Q: What does r²SCAN give for orthorhombic CaGe₂Y (Amm2, orthorhombic)?
A: The V/N is 23.4 Å^3/atom.

Task: estimate the MACE-MPA-0 (machine-learned potential) result for tetragonal AgGeP₂ (I-42d, tetragonal).
Answer: ΔHf 0.07 eV per atom

Q: What does PET-MAD-S 1.6 (machine-learned potential) give for tetragonal NbSiTi (I4/mmm, tetragonal) (at the lattice parameters of HfTiSi) (remark: without LO-TO splitting)?
A: The highest-frequency Γ mode without LO–TO splitting is 357 cm-1.

Task: estimate the PBEsol+DMFT result for FeRhPt4 (Amm2) (on the lattice of FeRhNi4).
Answer: largest paramagnetic-state d-shell local moment at long times 1.768 μB and max. d-shell μ_inst 2.321 μB

Task: estimate the PBE0 result for BaSe3 (P-421m).
Answer: calculated lowest direct band-gap energy E_dir 2.719 eV
Experimentally, it has a smallest direct gap of 1.7 eV (powder, optical absorption edge).

Task: estimate the HSE06+D3(BJ) result for tetragonal ordered AuBr₀.₅I₀.₅ (P4₂cm, tetragonal) (remark: doubtful: it relaxed to a cell whose proportions differ from the given one's by over 8%).
Answer: V/N 29.0 Å^3/atom

Q: What does optPBE-vdW give for cubic Cu₄MgTi (F-43m, cubic) (at the lattice parameters of MgHfCu₄)?
A: The mean density of states in a window of roughly ±0.2 eV centred on EF is 0.649 states/eV per atom.

Task: estimate the MEAM (force field) result for B2 CuPd (-1.5% (111) biaxial strain).
Answer: V/N 12.5 Å^3/atom
In experiments on unstrained CuPd (Pm-3m), the volume is 13.34 Å³/atom (diffraction).